First-principles data

With r2SCAN, we obtain for Pb2SeTe (Pmm2) (+0.8% uniaxial strain along [010]) a frequency of the lowest Γ-point optical mode (negative values denote imaginary frequencies) of -50.05 cm-1.

Calculations on ordered Mg0.5Hg0.5S (P-4m2) (under 4 GPa) with PBEsol yield a frequency of the lowest Γ-point optical mode (negative values denote imaginary frequencies) of 38.26 cm-1.

With r2SCAN, we obtain for HgSiS (Pmn21) a frequency of the lowest Γ-point optical mode (negative values denote imaginary frequencies) of 24.38 cm-1.

Calculations on AlSbO4 (P21/c) with PBEsol yield a frequency of the lowest Γ-point optical mode (negative values denote imaginary frequencies) of 140.7 cm-1, a mean high-frequency relative permittivity of 4.076 and a directionally averaged long-wavelength refractive index of 2.019.

With HSE06, we obtain for YNbO4 (F-43m) a frequency of the lowest Γ-point optical mode (negative values denote imaginary frequencies) of 57.24 cm-1.

Calculations on MgSnO3 (P21/m) (uniaxial strain ∥ [010]: -0.8%) with HSE06 yield a frequency of the lowest Γ-point optical mode (negative values denote imaginary frequencies) of 94.01 cm-1.

With SevenNet-l3i5 (machine-learned potential), we obtain for ordered Ge0.25Si0.75 (P3m1) a frequency of the lowest Γ-point optical mode (negative values denote imaginary frequencies) of 51.03 cm-1.

Calculations on Al4Se3S3 (Cm) (+0.5% uniaxial strain along [001]) with r2SCAN+D3(BJ) yield a frequency of the lowest Γ-point optical mode (negative values denote imaginary frequencies) of 55.48 cm-1.

With PBEsol+D3, we obtain for Ag3SF (R3) a frequency of the lowest Γ-point optical mode (negative values denote imaginary frequencies) of 69.38 cm-1.

Calculations on CuTaO3 (R-3c) with r2SCAN yield a frequency of the lowest Γ-point optical mode (negative values denote imaginary frequencies) of 37.26 cm-1.

Calculations on MoRu2Zn (Fm-3m) (under 10 GPa) with LDA yield a frequency of the lowest Γ-point optical mode (negative values denote imaginary frequencies) of 164.2 cm-1.

Measurements on CdSnAs2 (I-42d) find a thermal conductivity of 6 W/(m K) (polycrystal, 98% dense, 295 K, less the electrons' part, steady state and laser flash). Measurements on CdSnAs2 (chalcopyrite, I-42d) find a thermal conductivity of 4 W/(m K) (300 K). With r2SCAN, we obtain for CdSnAs2 (P-4m2) a frequency of the lowest Γ-point optical mode (negative values denote imaginary frequencies) of 44.48 cm-1, a direction-averaged lattice contribution to the thermal conductivity at 300 K of 10.37 W/m·K, a basal-plane (⊥ c) lattice thermal conductivity at T = 300 K of 11.01 W/m·K, a lattice thermal conductivity parallel to c (300 K) of 9.077 W/m·K and an average κL at 300 K (isotopically pure) of 10.68 W/m·K.

With PET-OMat-S (machine-learned potential), we obtain for Co3NiGeSi3 (R3) a frequency of the lowest Γ-point optical mode (negative values denote imaginary frequencies) of 156.5 cm-1.

Calculations on Y4In2O (I4/mmm) with HSE06 yield a frequency of the lowest Γ-point optical mode (negative values denote imaginary frequencies) of 31.44 cm-1.

Calculations on CdRhNiPb (F-43m) with MACE-MPA-0 (machine-learned potential) yield a frequency of the lowest Γ-point optical mode (negative values denote imaginary frequencies) of 93.17 cm-1.

With PBEsol, we obtain for Ca3Sn2PbTe6 (C2/m) a frequency of the lowest Γ-point optical mode (negative values denote imaginary frequencies) of 29.02 cm-1.

With PBEsol, we obtain for Sc3ZnAl2 (P4/mmm) a frequency of the lowest Γ-point optical mode (negative values denote imaginary frequencies) of 118.2 cm-1.

Calculations on Sc2ZnAl (P4/mmm) (+3% biaxial strain in the (110) plane) with PBEsol yield a frequency of the lowest Γ-point optical mode (negative values denote imaginary frequencies) of 138.9 cm-1.

Calculations on K2H6PbO6 (R-3) with r2SCAN yield a frequency of the lowest Γ-point optical mode (negative values denote imaginary frequencies) of 96.77 cm-1, a mean high-frequency relative permittivity of 2.906 and a directionally averaged long-wavelength refractive index of 1.705.

Calculations on 3R-TaSe2 (R3m) (at 2 GPa) with r2SCAN+D3(BJ) yield a frequency of the lowest Γ-point optical mode (negative values denote imaginary frequencies) of 144.5 cm-1.

With HSE06, we obtain for Rb2NaZnF6 (Fm-3m) a frequency of the lowest Γ-point optical mode (negative values denote imaginary frequencies) of -264.2 cm-1.

Calculations on ScAgZnAl (F-43m) ((001)-plane biaxial strain: +2%) with PBEsol yield a frequency of the lowest Γ-point optical mode (negative values denote imaginary frequencies) of 118.2 cm-1.

Calculations on Sc3PdGa3Ge2 (P-62m) with SevenNet-0 (machine-learned potential) yield a frequency of the lowest Γ-point optical mode (negative values denote imaginary frequencies) of 77.54 cm-1.

With MACE-MPA-0 (machine-learned potential), we obtain for Sr2IrAuC (P4/mmm) a frequency of the lowest Γ-point optical mode (negative values denote imaginary frequencies) of 28.74 cm-1.

With r2SCAN, we obtain for ordered K0.5Li0.5CuBr2 (I222) (uniaxial strain ∥ [010]: +0.5%) a frequency of the lowest Γ-point optical mode (negative values denote imaginary frequencies) of 35.31 cm-1.

With r2SCAN, we obtain for Mg2BeS3 (Cc) (+4.5% [010]/[001] shear strain) a frequency of the lowest Γ-point optical mode (negative values denote imaginary frequencies) of 99.21 cm-1, a mean high-frequency relative permittivity of 4.163 and a directionally averaged long-wavelength refractive index of 2.040.

Calculations on TiMo2Mn (F-43m) (lattice fixed to that of WMo2Mn) with PBEsol yield a frequency of the lowest Γ-point optical mode (negative values denote imaginary frequencies) of 223.5 cm-1.

Calculations on ordered Au2AgZn0.5Cd0.5 (I4/mmm) (uniaxial strain ∥ [110]: +1%) with r2SCAN yield a frequency of the lowest Γ-point optical mode (negative values denote imaginary frequencies) of 50.49 cm-1.

With MACE-MPA-0 (machine-learned potential), we obtain for Al2Ni3As (R-3m) a frequency of the lowest Γ-point optical mode (negative values denote imaginary frequencies) of -111.4 cm-1.

With PBEsol, we obtain for BaSn2O3 (C2/c) a frequency of the lowest Γ-point optical mode (negative values denote imaginary frequencies) of 40.77 cm-1, a mean high-frequency relative permittivity of 6.204 and a directionally averaged long-wavelength refractive index of 2.491.

With MACE-MPA-0 (machine-learned potential), we obtain for ZnSc2In (Pmmm) a frequency of the lowest Γ-point optical mode (negative values denote imaginary frequencies) of 101.4 cm-1.

Calculations on NiAuBi3 (P21/m) (+6.75% [010]/[001] shear strain) with MACE-MPA-0 (machine-learned potential) yield a frequency of the lowest Γ-point optical mode (negative values denote imaginary frequencies) of 29.54 cm-1.